Substitutional tin on the indium site in Al<sub>2</sub>GaInN<sub>4</sub> (space group P-42m) (1 in 4) was studied in RPBE+D3, where its calculated largest E<sub>g</sub> near the Fermi energy equals 1.657 eV and its calculated HOMO-LUMO gap equals 0.000 eV. Within HSEsol, WMoS3Te (space group P3m1) is found to have a calculated largest E<sub>g</sub> near the Fermi energy of 0.981 eV and a calculated HOMO-LUMO gap of 0.981 eV. Within DFT (PBEsol), O substituting for P in BaCd2P2 (space group P-3m1) (1 in 12) (remark: doubtful: the moment doesn't fit the electron count, so bands are partly filled on this k-mesh) is found to have a calculated largest E<sub>g</sub> near the Fermi energy of 0.422 eV and a calculated HOMO-LUMO gap of 0.000 eV. Experiment gives undoped BaCd2P2 (P-3m1) a band gap of 1.46 eV (powder, photoluminescence). Neutral interstitial sulfur in CdS<sub>4</sub>Zn<sub>3</sub> (space group P3m1) (32-atom cell) was studied in DFT-LDA, where its calculated largest E<sub>g</sub> near the Fermi energy equals 1.309 eV and its calculated HOMO-LUMO gap equals 1.309 eV. Experiment gives Cd0.25Zn0.75S (alloy, P63mc) a band gap of 3.2 eV (film, optical absorption). Substitutional arsenic on the selenium site in AlCu<sub>2</sub>GaSe<sub>4</sub> (space group I-4) (1 in 16) was studied in AM05, where its calculated largest E<sub>g</sub> near the Fermi energy equals 0.718 eV and its calculated HOMO-LUMO gap equals 0.000 eV. Measurements on undoped CuAl0.5Ga0.5Se2 (alloy) find a band gap of 2.21 eV (single crystal, 10 K, from A exciton series, wavelength-modulated reflectivity). A neutral selenium antisite on the sulfur site in SSe<sub>2</sub>TeZn<sub>4</sub> (space group P-42m) (32-atom cell) was studied in DFT (PBE), where its calculated largest E<sub>g</sub> near the Fermi energy equals 1.119 eV and its calculated HOMO-LUMO gap equals 1.119 eV. Within DFT-LDA, MoS<sub>4</sub>W (space group P-6m2) (under +2.25% of biaxial strain in the (0001) plane) is found to have a calculated largest E<sub>g</sub> near the Fermi energy of 0.505 eV and a calculated HOMO-LUMO gap of 0.505 eV. When unstrained MoS4W (alloy, P63/mmc) is measured, the band gap is 1.4 eV (photoluminescence at ambient conditions). A neutral nitrogen vacancy in zinc-blende GaN (32-atom cell) was studied in DFT (PBE), where its calculated largest E<sub>g</sub> near the Fermi energy equals 2.352 eV and its calculated HOMO-LUMO gap equals 0.000 eV. In experiments on undoped GaN (cubic, F-43m), the band gap is 3.23 eV (300 K). Within PW91, Na<sub>2</sub>S<sub>3</sub>Zn<sub>2</sub> (space group P2<sub>1</sub>/c) is found to have a calculated largest E<sub>g</sub> near the Fermi energy of 2.148 eV and a calculated HOMO-LUMO gap of 2.148 eV. In the lab, Na2S3Zn2 (C2/c) shows a band gap of 3.6 eV (powder, diffuse reflectance). A neutral oxygen vacancy (site 2 of 4) in Li<sub>4</sub>O<sub>4</sub>Si (space group P-1) (54-atom cell) was studied in HSE06+D3(BJ), where its calculated largest E<sub>g</sub> near the Fermi energy equals 4.228 eV and its calculated HOMO-LUMO gap equals 4.228 eV. Neutral interstitial gallium in Al<sub>4</sub>GaSb<sub>5</sub> (space group R3m) (40-atom cell) was studied in TPSS, where its calculated largest E<sub>g</sub> near the Fermi energy equals 0.787 eV and its calculated HOMO-LUMO gap equals 0.000 eV. Experimentally, Al0.8Ga0.2Sb (alloy, F-43m) has a band gap of 1.49 eV (300 K, cast ingot, p-type 8.6e17 to 2.8e18 cm-3, optical). Within vdW-DF-cx, BaOSZn (space group Cmcm) is found to have a calculated largest E<sub>g</sub> near the Fermi energy of 2.292 eV and a calculated HOMO-LUMO gap of 2.292 eV. When it is measured, the optical gap is 3.9 eV (give or take 0.3, at an unstated temperature, by diffuse-reflectance spectroscopy). Within HSE06@PBE, GeSi11 (space group P3m1) is found to have a calculated largest E<sub>g</sub> near the Fermi energy of 0.972 eV and a calculated HOMO-LUMO gap of 0.972 eV. Within HSE06@PBE, Se<sub>3</sub>TeW<sub>2</sub> (space group P-3m1) is found to have a calculated largest E<sub>g</sub> near the Fermi energy of 1.091 eV and a calculated HOMO-LUMO gap of 1.091 eV. Neutral oxygen in an interstitial position in Se (space group P3<sub>1</sub>21) (27-atom cell) was studied in HSE06 hybrid DFT, where its calculated largest E<sub>g</sub> near the Fermi energy equals 1.117 eV and its calculated HOMO-LUMO gap equals 1.117 eV. Experiment gives undoped Se (P3121) a band gap of 1.8 eV (298 K). A neutral Sn-on-Ge antisite in HfSnGe2O8 (space group C222) (36-atom cell) was studied in HSE06@PBE, where its calculated largest E<sub>g</sub> near the Fermi energy equals 3.693 eV and its calculated HOMO-LUMO gap equals 3.693 eV.